First-principles data

PBEsol on HSE06 bands with spin–orbit coupling gives gamma-P<sub>3</sub>N<sub>5</sub> (Imm2, No. 44) (uniaxial strain ∥ [100]: -2%) a hole mobility along the stress direction at 300 K of 17.67 cm²/(V s).
DFT-PBEsol gives In2 O7 Ti2 (C2/m, No. 12) (-3% biaxial strain parallel to (001), zero out-of-plane strain) a strain-induced change in total energy of 26.11 meV/atom and a mean in-plane normal stress in the tension-positive convention of -10.79 GPa.
DFT-HSE06 gives As1 Ga1 In1 Sb1 (P4mm, No. 99) ((001) in-plane biaxial strain of -0.75%) a calculated bandgap of 0.00 eV.
DFT (LDA) predicts that C3 Si2 (I-4m2, No. 119) (remark: doubtful: it includes the strain energy of another functional's geometry) has a formation energy from the elements of 0.07 eV per atom.
DFT-PBEsol gives BaRaCaSeO6 (F-43m) (on the lattice of BaRaCaTeO6) (remark: without LO-TO splitting) a highest optical phonon frequency at Γ of 632 1/cm.
DFT-HSE06 gives Al1 Cs2 Sc1 Te4 (C2, No. 5) a calculated smallest valence-to-conduction band gap at the same k-point of 2.902 eV.
DFT (LDA) predicts that NiAs-type ScTe (uniaxial strain ∥ [11-20]: +1.5%) (remark: without LO-TO splitting) has a highest optical phonon frequency at Γ of 235 1/cm.
non-SCC DFTB (tight binding) gives cubic BN (uniaxial strain ∥ [111]: -0.5%) a strain-induced change in total energy of 0.342 meV/atom and a uniaxial stress (+ tensile, − compressive) of -3.485 GPa.
DFT-PBEsol predicts that ordered Cd<sub>0.25</sub>Zn<sub>0.75</sub>Se (R3m, No. 160) ((11-20) in-plane biaxial strain of +2.4%) has a lowest zone-centre optic mode frequency (negative when imaginary) of 34.85 1/cm.
DFT-HSE06 gives Ca1 In1 Pt2 Ti1 (I-4m2, No. 119) (remark: without LO-TO splitting) a highest optical phonon frequency at Γ of 230 1/cm.
DFT-PBEsol gives As1 Cd2 I1 (I-42d, No. 122) (pressure: 3 GPa) a calculated bandgap of 0.71 eV.
DFT-r2SCAN predicts that Sr1 Zn2 (P6/mmm, No. 191) (remark: without LO-TO splitting) has a highest optical phonon frequency at Γ of 154 1/cm.
DFT-PBEsol gives Co1 Ge1 N2 (P6<sub>3</sub>/mmc, No. 194) a K<sub>0</sub> of 208 GPa.
PET-OMat-S (machine-learned potential) gives HfAuAgZn (F-43m) a K<sub>0</sub> of 124 GPa.
DFT-HSE06 gives Al1 Ga5 N4 P2 (P3m1, No. 156) a formation energy from the elements of -0.39 eV per atom.
DFT-HSE06 predicts that In3 N2 P1 Y6 (C2/m, No. 12) has an atomic volume of 22.7 A^3/atom.
In the lab, Sb1 Ti3 (Pm-3n) shows a band gap of 0 eV (a metal, no gap). DFT-HSE06 gives Sb1 Ti3 (Pm-3m, No. 221) a calculated bandgap of 0.00 eV.
DFT-HSE06 predicts that chalcopyrite CuAlS<sub>2</sub> ((110) in-plane biaxial strain of +3%) has a perpendicular strain ε<sub>⊥</sub> along the (110) normal of -2.087 %.
DFT-HSE06 predicts that Al1 In2 N1 Sb2 (P3m1, No. 156) (pressure: 6 GPa) has a calculated bandgap of 0.00 eV.
DFT (LDA) predicts that Al4 Co1 Cu1 Ta4 (Amm2, No. 38) (remark: doubtful: it includes the strain energy of another functional's geometry) has a formation energy from the elements of -0.23 eV per atom.
DFT-PBEsol gives Hg1 I1 La1 O6 (P312, No. 149) an elastic modulus C<sub>13</sub> of 81.52 GPa, an elastic modulus C<sub>33</sub> of 126.7 GPa, an elastic modulus C<sub>44</sub> of 43.60 GPa, a ν<sub>H</sub> of 0.367, a polycrystalline longitudinal elastic wave velocity v<sub>l</sub> of 4.800 km s⁻¹ and an aggregate shear-wave velocity V<sub>S</sub> of 2.203 km s⁻¹.
DD-r2SCANH predicts that Cl1 F2 Na1 (P6<sub>3</sub>/mmc, No. 194) has a calculated bandgap of 7.41 eV.
r2SCAN+D3(BJ) gives In4Bi3SbS4 (P1) (remark: doubtful) a hole effective mass (harmonic mean over directions) of 0.252 mₑ.
vdW-DF-cx gives ordered Sn<sub>0.5</sub>Ge<sub>0.25</sub>Si<sub>0.25</sub> (I-42d, No. 122) a formation energy from the elements of 0.09 eV per atom.